Computed values

PBEsol predicts that Pt3Ag5 in Cmmm has a V/N of 15.9 Å^3/atom.
r2SCAN gives cuprous cyanide in No. 183 (biaxial ε_∥ = -1.2%, (11-20) plane) a V/N of 15.5 Å^3/atom.
SevenNet-0 (machine-learned potential) predicts that austenitic GaMnNi2 has a V/N of 12.2 Å^3/atom.
r2SCAN predicts that CuMn2Zr3 in No. 65 has a V/N of 16.4 Å^3/atom.
PET-MAD-S 1.6 (machine-learned potential) gives Mg2MoS5 in No. 63 (pressure: 15 GPa) a V/N of 16.6 Å^3/atom.
MACE-MPA-0+D3(BJ) (machine-learned potential) gives MgCd4S3Te2 in R3m (-3% uniaxial strain along [0001]) a V/N of 28.4 Å^3/atom.
AM05 predicts that CCaRu in No. 129 (pressure: 4.5 GPa) has a V/N of 17.1 Å^3/atom.
r2SCAN gives Al2As2GaInP2 in No. 8 a V/N of 22.9 Å^3/atom.
rVV10 predicts that C2H7ClN4O5 in No. 14 (pressure: 2 GPa) has a V/N of 8.7 Å^3/atom.
SevenNet-0 (machine-learned potential) gives Mo6Co7 in R-3m (+0.8% uniaxial strain along [0001]) a V/N of 12.8 Å^3/atom. As measured, unstrained Mo6Co7 (R-3m) has a volume of 12.90 Å³/atom (diffraction).
r2SCAN gives Al5CoIr4 in No. 123 (biaxial ε_∥ = +2.4%, (001) plane) a V/N of 13.4 Å^3/atom.
PBEsol gives Al4Co10NiPt in No. 44 (uniaxial strain ε = -1.5% along [100]) a V/N of 11.2 Å^3/atom.
PBEsol predicts that Ag3CuTi4Zr4 in No. 8 (biaxial ε_∥ = -1.5%, (010) plane) has a V/N of 17.9 Å^3/atom.
MACE-MPA-0 (machine-learned potential) gives PbPt3Sb2 in No. 63 a V/N of 21.9 Å^3/atom.
HSE06 predicts that GePb4Se3Te2 in No. 166 has a V/N of 29.8 Å^3/atom.
PBEsol gives MgCu2GeTe4 in Amm2 a V/N of 28.0 Å^3/atom.
r2SCAN predicts that CaI2O2Sr2 in No. 12 has a V/N of 27.1 Å^3/atom.
r2SCAN predicts that GaO8Pb4V in No. 65 (pressure: 2 GPa) has a V/N of 13.5 Å^3/atom.
r2SCAN predicts that Ca2Ga3LaPdPt2 in No. 38 (pressure: 6 GPa) has a V/N of 19.3 Å^3/atom.
PBEsol predicts that BaNO2Ta in No. 74 has a V/N of 13.7 Å^3/atom.
PBEsol gives Co2FeTi2 in No. 71 a V/N of 12.7 Å^3/atom.
TPSS predicts that D022 vanadium trialuminide (biaxial ε_∥ = -1%, (110) plane) has a V/N of 14.2 Å^3/atom.
PBEsol gives MnFe3PtNi3 in Imm2 (+1% biaxial strain in the (001) plane) a V/N of 11.6 Å^3/atom.
MACE-MPA-0 (machine-learned potential) predicts that Na2YSbO4 in P2/m has a V/N of 14.5 Å^3/atom.
WC predicts that HfN2TiZr2 in No. 38 has a V/N of 14.7 Å^3/atom.
SevenNet-l3i5 (machine-learned potential) gives CoGaNi2 in No. 123 a V/N of 11.5 Å^3/atom.
rVV10 gives CH8N4O4Te in No. 2 a V/N of 9.5 Å^3/atom.
r2SCAN+SOC predicts that N4Na2TiW in No. 82 has a V/N of 14.7 Å^3/atom.
PBEsol gives CaO8P2Ti in No. 12 (biaxial ε_∥ = +1.2%, (100) plane) a V/N of 12.4 Å^3/atom.
r2SCAN+D3(BJ) predicts that In4S3Se5 in No. 8 (Cm atomic arrangement with 44% mixed pairs) has a V/N of 24.8 Å^3/atom.
PET-MAD-S 1.6+D3(BJ) (machine-learned potential) predicts that CsRbAu2SSe in Amm2 has a V/N of 35.4 Å^3/atom.
PBEsol gives CoNi5O8 in No. 216 (biaxial ε_∥ = +1%, (111) plane) (remark: doubtful) a V/N of 9.4 Å^3/atom.